First-principles data

Compound; Symmetry; measured; Functional; Remark; Result
YPt2In; P6_3/mmc; -; the RPA on formation and cohesion (on PBEsol's orbitals); from fcc In; formation energy E_f at the RPA level -1.01 eV per atom
Zr2CAs; P6_3/mmc; -; the RPA on formation and cohesion (on PBEsol's orbitals); from hcp Zr and grey As; formation energy E_f at the RPA level -1.12 eV per atom
ScZrN2; R-3m; -; the RPA on formation and cohesion (on PBE's orbitals); -; "formation energy E_f at the RPA level -1.96 eV per atom; cohesive energy E_coh from ACFDT-RPA 6.75 eV per atom"
MoB; I4_1/amd; formation enthalpy = -103.9 kJ/mol (powder, 298 K); the RPA on formation and cohesion (on PBEsol's orbitals); -; "formation energy E_f at the RPA level -0.52 eV per atom; cohesive energy E_coh from ACFDT-RPA 6.47 eV per atom"
Cu2SeS3; Pm; -; the RPA on formation and cohesion (on PBEsol's orbitals); -; "formation energy E_f at the RPA level -0.14 eV per atom; cohesive energy E_coh from ACFDT-RPA 2.94 eV per atom"
elpasolite K2LiAlF6; -; -; the RPA on formation and cohesion (on PBEsol's orbitals); -; "formation energy E_f at the RPA level -3.42 eV per atom; cohesive energy E_coh from ACFDT-RPA 4.41 eV per atom"
CeNH; P4/nmm; -; the RPA on formation and cohesion (on PBE's orbitals); -; formation energy E_f at the RPA level -1.03 eV per atom
Li10Cu2BN5; R-3m; -; the RPA on formation and cohesion (on PBEsol's orbitals); -; "formation energy E_f at the RPA level -0.50 eV per atom; cohesive energy E_coh from ACFDT-RPA 3.32 eV per atom"